Simulation summary

AlB₃N₄ (space group Imm2, no. 44), under an applied pressure of 0.5 GPa; PBE+D3(BJ); mean atomic volume: 10 Å^3/atom
zirconium titanium nitride ZrTi₂N₃ (space group C2/m, no. 12), Immm configuration; PET-OMat-S (machine-learned potential); mean atomic volume: 11 Å^3/atom
intermetallic CuZn₄ (space group C2/m, no. 12), uniaxial [100] strain of +3%; DFT (PBE); mean atomic volume: 14 Å^3/atom
cobalt platinum nickel silicide CoPtNi₂Si₄ (space group Pm, no. 6), +2% equibiaxial strain in (001); SevenNet-l3i5 (machine-learned potential); mean atomic volume: 13 Å^3/atom
YGaBN₃ (space group Cm, no. 8); DFT (PBEsol); mean atomic volume: 11 Å^3/atom
NiPtS2 (space group P-3m1); DFT (PBEsol); mean atomic volume: 14 Å^3/atom
CuBiOTe (space group P4/nmm, no. 129), +1% equibiaxial strain in (100); DFT (r2SCAN); mean atomic volume: 20 Å^3/atom
nickel oxide NiO (space group Fm-3m, no. 225); PW91 (remark: doubtful); mean atomic volume: 9 Å^3/atom; vs expt.: volume = 9.08 Å³/atom (diffraction)
Ta (space group Im-3m); TPSS; mean atomic volume: 18 Å^3/atom; vs expt.: volume = 18.06 Å³/atom (diffraction)
barium zirconium titanium oxide Ba₃ZrTi₂O₉ (space group Cmm2, no. 35), under an applied pressure of 5 GPa; rigid-ion Morse (force field) (remark: doubtful); mean atomic volume: 13 Å^3/atom
ordered Sn₀.₅Ge₀.₅O (space group Cmc2₁, no. 36); rev-vdW-DF2; mean atomic volume: 17 Å^3/atom
ruthenium nickel germanide RuNiGe₂ (space group P2₁, no. 4), +1.5% equibiaxial strain in (010); DFT (PBE); mean atomic volume: 14 Å^3/atom